Simulation summary

When CaIn2TiO6 [R3] is calculated with MACE-MPA-0+D3(BJ) (machine-learned potential), the volume is 12.6 Å³ per atom.
We ran DFT-r2SCAN on ScAl3N4 [Pm] and found that its lattice constant a is 5.043 Å, its lattice constant b is 3.202 Å, its lattice constant c is 5.609 Å, its density is 3.336 g/cm³, its mean distance to the nearest neighbour is 1.903 Å and its β of the conventional cell is 90.32 °.
We ran LDA+SOC on CaHMgSb [P4/nmm, no. 129] and found that its elastic constant C44 is 33.85 GPa, its Poisson's ratio (Hill average) is 0.223, its longitudinal speed of sound in a polycrystal is 4.679 km/s, its transverse speed of sound in a polycrystal is 2.794 km/s and its elastic Debye temperature is 342.4 K.
When MoSi2Ta [Pmm2, no. 25] is calculated with DFT-HSE06 (remark: doubtful: it includes the strain energy of another functional's geometry), the formation energy is -0.27 eV per atom.
We ran DFT (LDA) on Br5ClCs2Li4 [I-42m, no. 121] (at 1 GPa) and found that its volume is 25.4 Å³ per atom.
Experimentally, Mg0.5Zn0.5O (alloy, P63mc) has a band gap of 4.5 eV (film). We ran DFT-r2SCAN on ordered Mg0.5Zn0.5O [Pmn21, no. 31] (+1.6% (001) biaxial strain) and found that its calculated smallest direct gap is 2.316 eV.
We ran DFT-PBEsol on Ag2CaSe2 [P-3m1, no. 164] and found that its elastic constant C13 is 42.43 GPa, its elastic constant C33 is 89.28 GPa, its elastic constant C44 is 25.55 GPa, its Poisson's ratio (Hill average) is 0.324, its longitudinal speed of sound in a polycrystal is 3.877 km/s and its transverse speed of sound in a polycrystal is 1.977 km/s.
When CrNb2CN2 [Immm] (-1.5% biaxial strain in the (010) plane) is calculated with PBEsol+DMFT, the largest lasting moment of a d shell in the paramagnet is 2.105 μB and the largest instantaneous moment of a d shell is 2.629 μB.